We ran GGA-PBEsol on the (11-20) surface of hexagonal Ti2PtAgAl2 (space group P-6m2) (6.6 Å slab) and found that its surface energy γ is 1.83 J/m². When the (10-11) surface of A-type Y2O3 (space group P-3m1) (5.5 Å film) is calculated with GGA-PBEsol, the surface energy γ is 1.63 J/m². When Y2O3 (cubic, Ia-3) is measured, the mean surface energy is 1.66 J/m² (surface enthalpy). When the (110) surface of tetragonal Ir4Co (space group I4/m) (12.6 Å slab) is calculated with r²SCAN (remark: doubtful), the vacuum work function is 5.13 eV. When triclinic Ga14Se7Bi2Te12 (space group P1) (far configuration) is calculated with r²SCAN, the unit-cell parameter a is 10.33 angstrom, the b is 11.05 angstrom, the c lattice constant is 11.06 angstrom and the closest separation of the Bi atom pair is 5.342 angstrom. We ran GGA-PBEsol on the (11-20) surface of CsLaTe2 (space group R-3m) (11.7 Å film) and found that its valence band maximum below the vacuum level is 4.10 eV. When the (001) surface of orthorhombic AlSiP3 (space group Pnma) (12.1 Å slab) is calculated with GGA-PBEsol, the valence band maximum below the vacuum level is 5.11 eV. We ran PET-OMat-S (machine-learned potential) on the point defect Bi_Cu in tetragonal CuBS2 (space group I-42d) (sublattice concentration 1/8) and found that its energy of substitution is 4.70 eV. When cubic Ni3AuC (space group Pm-3m) is calculated with GGA-PBEsol, the near-Fermi-level density of states (DOS, window half-width ≈ 0.4 eV) is 0.905 states/eV per atom, the spin polarisation near the Fermi level is -8.53 % and the largest local magnetic moment (spin contribution) is 0.158 Bohr magnetons. When the point defect Ga_Sn (site 3 of 4) in tetragonal MgLa2Sn9 (space group P4/mmm) (sublattice concentration 1/18) is calculated with OFR2 (remark: doubtful: it includes the strain energy of another functional's geometry), the energy of substitution is 0.22 eV. When the point defect S_Te (site 1 of 3) in a sheet of WMoSeTe3 (sublattice concentration 1/18) is calculated with HISS+SOC (remark: doubtful), the EA is 3.89 eV. When the point defect Mn_Pd (4-fold site) in hexagonal Pd6Ge2S (space group P-62m) (8.33% Mn-doped) is calculated with HSE06, the near-Fermi-level density of states (DOS, window half-width ≈ 0.4 eV) is 0.327 states/eV per atom, the spin polarisation near the Fermi level is 7.65 %, the net μ_spin per cell is 3.969 Bohr magnetons and the largest local magnetic moment (spin contribution) is 4.159 Bohr magnetons. When the point defect V_In[0] (site 3 of 3) in monoclinic Y3In3Ga2N8 (space group Pm) (32-atom cell, μi = μi(pure element)) is calculated with r²SCAN, the defect formation energy is 6.11 eV. When the (110) surface of tetragonal Ti2TaFe (space group P4/mmm) (12.6 Å slab) is calculated with HSE06, the calculated E_gap is 0.00 eV. We ran HSE06 on Mg substituting for Ge in alpha-GeTe (space group R3m) (1 in 16) and found that its calculated maximum bandgap in the neighbourhood of the Fermi energy is 0.907 eV and its calculated gap between the highest occupied and lowest unoccupied levels is 0.907 eV. Experiment gives undoped GeTe (distorted rock salt, R3m) a band gap of 0.6 eV. We ran vdW-DF-C09 on cubic WO3 and found that its average volume per atom is 13.9 Å³ per atom. Experiment gives WO3 (P21/c) a volume of 13.24 Å³/atom (diffraction). When the point defect Sn_W in hexagonal WRh3 (space group P63/mmc) (25% Sn-doped) is calculated with r²SCAN, the unit-cell parameter a is 5.483 angstrom, the c lattice constant is 4.387 angstrom, the average nearest-neighbor distance at the 12-coordinate dopant site is 2.752 angstrom and the per-atom volume change ΔV/V0 is 1.685 %. When the point defect Sb_Zn in ilmenite-type ZnSiO3 (space group R-3) (sublattice concentration 1/8) is calculated with GGA-PBEsol, the energy of substitution is 4.66 eV. When the point defect V_Sc[0] (5-fold site) in tetragonal Sc5Se4 (space group I4/m) (27-atom simulation cell) is calculated with TM, the near-Fermi-level density of states (DOS, window half-width ≈ 0.4 eV) is 0.816 states/eV per atom. When the (010) surface of orthorhombic CaAg2GeF8 (space group Cmmm) (3.8 Å slab) is calculated with HSE06, the calculated E_gap is 4.31 eV. When the (100) surface of Ca2Pt2Pd2P3 (space group I-4m2) (4.1 Å film) is calculated with r²SCAN, the calculated E_gap is 0.00 eV. When a Rb-on-K substitution in monoclinic KPbF<sub>2</sub>Br (space group #15) (1-in-6 replacement) is calculated with HSE06, the energy of substitution is 0.10 eV. When the point defect V_Ba[0] (14-fold site) in tetragonal Ba2Ca2PBiO (space group I4mm) (35-atom simulation cell) is calculated with r²SCAN (remark: doubtful: the moment doesn't fit the electron count, so bands are partly filled on this k-mesh), the calculated maximum bandgap in the neighbourhood of the Fermi energy is 0.925 eV and the calculated gap between the highest occupied and lowest unoccupied levels is 0.000 eV. We ran HSE06 on tetragonal Nb6WRh (space group I4/mmm) (remark: doubtful: it includes the strain energy of another functional's geometry) and found that its formation energy is -0.17 eV/atom. When the point defect Zn_Ga in rock-salt GaTe (sublattice concentration 1/27) is calculated with HSE06 (remark: doubtful), the near-Fermi-level density of states (DOS, window half-width ≈ 0.4 eV) is 0.404 states/eV per atom.